alpha-SnS by GW (G0W0 from HSE06) (remark: doubtful: the result may owe much to the strain of another method's geometry) -> calculated band-gap energy 1.42 eV; vs experiment: band gap = 1.16 eV (orthorhombic (GeS-type, Pnma), single crystal, 20 K, x-polarised optical absorption)
BeZn4Se3Te2 (space group Imm2) by r2SCAN -> calculated density 5.314 g/cm3, average distance from each atom to its closest neighbor 2.455 Å, a 4.063 Å, unit-cell parameter b 4.074 Å, cell length c 28.80 Å, ⟨d_NN⟩ (Be site, 4-fold coordination) 2.400 Å
GdVO₄ (space group P4/nbm) by MACE-MPA-0+D3(BJ) (machine-learned potential) -> average volume per atom 12.2 Å3/atom; vs experiment: GdVO4 (I41/amd): volume = 13.63 Å³/atom (diffraction)
Rb₆OTe₂ (space group P3̄m1) by PBEsol (remark: doubtful) -> hole effective mass m_h* harmonically averaged over directions 1.232 m_e
ordered In₀.₂₅Ga₀.₅Al₀.₂₅Sb (space group I4̄) by PBEsol (remark: doubtful: the gap is so narrow that the bands may be inverted) -> m_e* 0.02 m_e
Ag3AlGa2O6 (space group C2/m) by PBEsol (remark: without LO-TO splitting) -> ω_max(Γ) 561 cm⁻¹
Cu₄Sn (space group I4/m), (001) in-plane biaxial strain of +1.6%, no out-of-plane cell relaxation by mBEEF -> average DOS within approximately ±0.2 eV of the Fermi level 0.247 states/eV per atom, strain energy E_s 1.362 meV/atom, average of the two in-plane principal stresses (tension taken as positive) 4.076 GPa
AuGeAs (space group R3m) by PBE0 -> calculated minimum direct energy gap 2.493 eV